DFT results

formula; space group; system; theory; remark; result; measured
RuCpEt(CO)2 adsorbed on amorphous SiO2 with 4.1 Si-CH3 per nm²; -; coverage 0.69 per nm², intact; rev-vdW-DF2//r2SCAN+rVV10; "not checked against measurements; one small patch, and a learned potential made the glass"; E_ads (negative for stable adsorption) -0.52 eV; -
InCp adsorbed on bare Cu(111); -; molecular adsorption, coverage 1.14 nm⁻²; rev-vdW-DF2; the same calculation in r2SCAN+rVV10 missed its lab check; E_ads (negative for stable adsorption) -1.12 eV; -
a-InGaZnO4 (cooling rate 270 K/ps); -; "O atom (bonded to 2 In and 1 Zn; 2.86 Å from the defect) at an O vacancy holding one H (charge -1; as H on metal; the missing O was bonded to 1 In, 1 Ga and 2 Zn; nearest metals Ga at 1.9 Å, Zn at 2.4 Å, Zn at 2.5 Å, In at 2.9 Å and Ga at 3.4 Å)"; DFT-r2SCAN; "such values missed their lab check; a learned potential made the glass; it may ionize in a larger cell; metals trap two of the electrons, and in HSE06 such forms are almost never as stable as charge +1"; "oxygen-17 quadrupolar coupling C_Q 4.29 MHz; EFG asymmetry parameter η 0.28"; -
loss of a neutral Zr atom on electron ionization of gaseous Zr(SH) to leave SH⁺ and 2 free electrons; -; -; PBE0-D3(BJ)//ωB97X-D3(BJ); "not checked against measurements; a ground state's spin is unsure; an atom's spin-orbit lowering may be too small; the neutral has a lower form"; thermochemical onset at 0 K 14.21 eV; -
TiN(100) (clean surface); -; reaction SiMe3(NHSiMe3) → SiMe3* + NHSiMe3* (SiMe3(NHSiMe3) = hexamethyldisilazane), simulation cell cross-section 1.16 nm²; rev-vdW-DF2//r2SCAN+rVV10; not checked against measurements; reaction energy before product desorption, relative to the separated reactants -0.45 eV; -
wurtzite GaN with compensating vacancies on 4.17% of the cation sites and compensating vacancies on 4.17% of the N sites; -; stress-free, Ga46N46 cell, uniform polarization reversal through the layered hexagonal structure; HSE06 on r2SCAN+rVV10 geometries; not checked against measurements; polarization switching barrier 373.5 meV per formula unit; -
zinc blende Al0.75Sc0.25N with Be on 6.25% of the cation sites and compensating vacancies on 2.08% of the N sites; -; stress-free, one quasi-random Al33Sc12Be3N47 cell; r2SCAN+rVV10; -; cell volume divided by the number of cation sites 22.25 Å^3; -
non-crystalline HfO2; -; reaction Hf-O + H2O → Hf-OH + H-O of one molecule with one Hf-O bond, at one 2.2 Å bond picked as typical, with the attacked Hf bonded to 6 O, and the leaving O to 4 Hf at angles of 99°, 102° and 105° to the bond, in the product; r2SCAN+rVV10; "a learned potential made the glass; other bonds change too; the attacked bond doesn't fully break"; "net Bader charge of the hafnium atom under attack 2.66 e; q_Bader(leaving O) -1.37 e; AIM charge on the oxygen atom from the reactant molecule -1.33 e; AIM charge on the hydrogen atom being transferred 0.65 e"; -
gas-phase dissociation ZrCl3(OSiMe3) → ZrCl3 + OSiMe3; -; -; B2GP-PLYP-D3(BJ)//ωB97X-D3(BJ); not checked against measurements; bond strength (BDE, 0 K) 5.97 eV; -
a 5-layer stack of WSe2 in AbA BaB AcA CbC BcB stacking; -; sites lettered from the bottom, anions in capitals; rev-vdW-DF2; not checked against measurements; "average electrostatic potential at the atoms of layer 2 relative to those of layer 1 (layers numbered from the bottom) 9.2 mV; average electrostatic potential at the atoms of layer 3 relative to those of layer 2 (layers numbered from the bottom) -52.3 mV; average electrostatic potential at the atoms of layer 4 relative to those of layer 3 (layers numbered from the bottom) -52.6 mV; average electrostatic potential at the atoms of layer 5 relative to those of layer 4 (layers numbered from the bottom) -10.8 mV"; -
antiperovskite La3InN; Pm-3m, no. 221; at the r2SCAN equilibrium geometry; HSE06 + Boltzmann transport with a constant mean free path; "not checked against measurements; without dispersion, so weakly bound layers or chains may lie too far apart"; "three-axis-averaged transverse orbital Δρ/ρ(0) at Bℓ = 100 T nm (ℓ the mean free path) 0.73 %; three-axis-averaged transverse orbital Δρ/ρ(0) at Bℓ = 1000 T nm (ℓ the mean free path) 16 %; three-axis-averaged longitudinal orbital magnetoresistance at Bλ = 100 T·nm 0.16 %; three-axis-averaged longitudinal orbital magnetoresistance at Bλ = 1000 T·nm 2.1 %"; -
reaction Ta(N(CH3)2)2(NH3)* → Ta(N(CH3)2)(NH3)* + N(CH3)2* on N-terminated ε-TaN(10-11); -; -; harmonic transition-state theory on rev-vdW-DF2; "this method missed its lab check on barriers; close to its periodic image, so may depend on the cell's size"; "log10 k_fwd (s⁻¹) at 200 °C 5.2; log10 k_fwd (s⁻¹) at 300 °C 6.7; log10 k_fwd (s⁻¹) at 400 °C 7.8; log10 of the site-normalized backward rate constant in s⁻¹ at unit coverages, 300 °C 4.1"; -
rock salt Al0.75Sc0.25N with B on 4.17% of the cation sites; -; stress-free, one quasi-random Al34Sc12B2N48 cell; DFT (LDA); the same calculation in r2SCAN+rVV10 missed its lab check; relative energy with respect to the wurtzite phase 75.7 meV per formula unit; -
a-InGaZnO (In:Ga:Zn = 2:1:1); -; "O atom (bonded to 3 In and 1 Zn; 2.62 Å from the defect) at an O vacancy holding two H (charge 0; as two H on metals; the missing O was bonded to 3 In and 1 Zn; nearest metals In at 2.0 Å, In at 2.2 Å, In at 2.3 Å, Zn at 3.1 Å and Ga at 3.6 Å)"; LAK on r2SCAN geometries; "such values missed their lab check; a learned potential made the glass"; oxygen-17 quadrupolar coupling C_Q -2.46 MHz; -
NiAl; Pm-3m; dissolved Mn, rich limits set by the pure elements or spontaneous vacancies, ignoring other compounds; RPBE on r2SCAN geometries; the same calculation in r2SCAN missed its lab check; "equilibrium activation energy Q for diffusion via Al vacancies in the Ni-rich limit, measured from its lowest-energy site 2.69 eV; activation energy for Al-vacancy-mediated diffusion at equilibrium under Al-rich conditions, referenced to the most stable site 4.35 eV"; -
RhGe; Pnma, no. 62; lattice constants ordered as b < a < c; DFT-r2SCAN; -; "a 5.657 angstrom; lattice parameter b 3.324 angstrom; lattice parameter c 6.424 angstrom"; a = 5.7, b = 3.25, c = 6.48 Å (diffraction, on the paper's own axes)
Au2TiAl; Fm-3m, no. 225; -; DFT-r2SCAN; the lattice has imaginary phonons at 295 K in one or more functionals; a 6.4121 angstrom; -
Na single atom on free-standing 1L 1T-PtSe2 with one V_Pt; -; -; RPBE on r2SCAN+rVV10 geometries; "the same calculation in r2SCAN+rVV10 missed its lab check; a much deeper state that heals the lattice may be missing"; "binding energy at the global-minimum site with respect to the free atom, positive if bound 1.94 eV; energy at the most stable site relative to an adatom on the pristine sheet -0.71 eV"; -
amorphous Al2O3 surface with an OH density of 7.2 nm⁻²; -; reaction acetone → acetone* (bound by its C and its O), surface cell area 1.11 nm², p = 10 Pa; transition-state theory on ωB97M-V//r2SCAN+rVV10; "r2SCAN+rVV10 missed its lab check on sticking probabilities; a lower path may exist; includes a surface proton's move; one patch of a glass that a learned potential made; the product can fall back, so it assumes a further step that takes 1 s; the slab has a lower form"; "log10 of the site-normalised net rate (s⁻¹) at 150 °C, parallel reactions not considered -7.1; log10 of the site-normalised net rate (s⁻¹) at 250 °C, parallel reactions not considered -8.7; log10 of the site-normalised net rate (s⁻¹) at 350 °C, parallel reactions not considered -9.7; log10 of the site-normalised net rate (s⁻¹) at 450 °C, parallel reactions not considered -10.5"; -
rutile GeO2; P4_2/mnm, no. 136; Ti on the Ge site, total spin moment of 0 μB in the 0 charge state and 1 μB in the -1 charge state; DFT-r2SCAN; "one charge would lose its carrier to a band; such barriers missed their lab check, and real ones can be far lower"; "classical e⁻ capture barrier (CCD curve crossing, q_initial = 0) 0.46 eV; classical thermal barrier for hole capture from the 1D configuration-coordinate model, starting charge state -1 1.59 eV"; -
Ni atom dissolved interstitially in amorphous CaMgSi2O6; -; q = +1, cell-to-cell mean; r2SCAN+rVV10 on r2SCAN geometries; "not checked against measurements; a learned potential made the glass"; diffusion barrier for 10 Å of travel starting at the global-minimum site 1.34 eV; -
erbium-doped Hf0.5Zr0.5O2 in the polar Pca2_1 phase, Er on 6.25% of cation sites with compensating V_O on 1.56% of O sites; -; zero external stress, random alloy modelled by one Hf15Zr15Er2O63 SQS; DFT (LDA); not checked against measurements; "lattice constant a 5.206 angstrom; lattice constant b 5.011 angstrom; lattice constant c 5.040 angstrom"; -
(0001) surface of β-Si3N4 with OH and NH coverages of 6.0 and 6.0 nm⁻²; -; ordered monolayer of the aminosilane C8H21NSi (O-H* + R-SiMe2(NMe2) → O-SiMe2R* + HNMe2, R = butyl), coverage 2 molecules nm⁻², 1 per surface cell; rev-vdW-DF2; "this kind of calculation missed its lab check; such tilts were far too large"; θ_tilt of the chains (vs surface normal) 43 °; -
the reaction N2* → 2 N* on Mo(110) precovered with 12.5 NH per nm²; -; 1.12 nm² cell; optB88-vdW//rev-vdW-DF2; not checked against measurements; reaction energy E_rxn, non-interacting separate adsorbates -1.69 eV; -